Calculated properties

| Crystal | Symmetry | Case | expt. | Theory | Remark | Result |
|---|---|---|---|---|---|---|
| AuInSn | P4mm | at a pressure of 4 GPa | - | r2SCAN | - | volume 21.9 Å³ per atom |
| K2TaAlO6 | Fm-3m | -3% uniaxial strain along [001] | - | HISS | - | calculated band gap 0.00 eV |
| CoNiSi3V | R3m | +1.5% [1-100] uniaxial strain | - | SevenNet-0 (machine-learned potential) | - | energy relative to the unstrained cell 1.204 meV/atom; uniaxial stress, positive in tension 1.986 GPa |
| tetragonal SiU3 | - | +2.4% (100) biaxial strain | unstrained SiU3 (I4/mcm): volume 19.77 Å³/atom (diffraction) | r2SCAN | - | volume 19.6 Å³ per atom |
| HfTe2 | P-3m1 | - | - | r2SCAN | - | density of states within about 0.2 eV of the Fermi level 0.135 states/eV per atom |
| TlPbI3 | Cmcm | +3.6% biaxial strain in the (001) plane | - | r2SCAN | - | hole mass (harmonic mean over directions) 0.831 m_e; energy relative to the unstrained cell 9.540 meV/atom; mean in-plane stress, positive in tension 0.960 GPa |
| Al2CCr5N2 | R-3m | AFM stacking of FM (11-20) layers | - | PBEsol | - | density 5.670 g/cm³; mean distance to the nearest neighbour 2.090 Å |
| Ni5Ag4 | I4/mmm | - | - | EAM (force field) | without LO-TO splitting | top optical phonon 218 cm⁻¹ |
| Ge3InIr4Sr2 | P-4m2 | same cell size and shape as Ca2Ir4InGe3 | - | r2SCAN | - | mean distance to the nearest neighbour 2.639 Å; mean distance from the Sr site to its 16 nearest neighbours 3.298 Å |
| ZrTaRu2 | P4/mmm | -1.2% uniaxial strain along [100] | - | HSE06 | - | density of states within about 0.2 eV of the Fermi level 0.563 states/eV per atom; mean Fermi velocity 4.740 10⁵ m/s; energy relative to the unstrained cell 3.143 meV/atom; uniaxial stress, positive in tension -5.020 GPa |
| Cs2Te3 | Cmc2_1 | [100] axis strained by +2%, remaining dimensions unchanged | - | r2SCAN | - | mean distance to the nearest neighbour 3.225 Å; shortest distance from Cs to its first shell of neighbours 3.851 Å; longest distance from Cs to its first shell of neighbours 4.141 Å |
| As2Cr | Pnn2 | - | - | N12 | - | volume 16.0 Å³ per atom |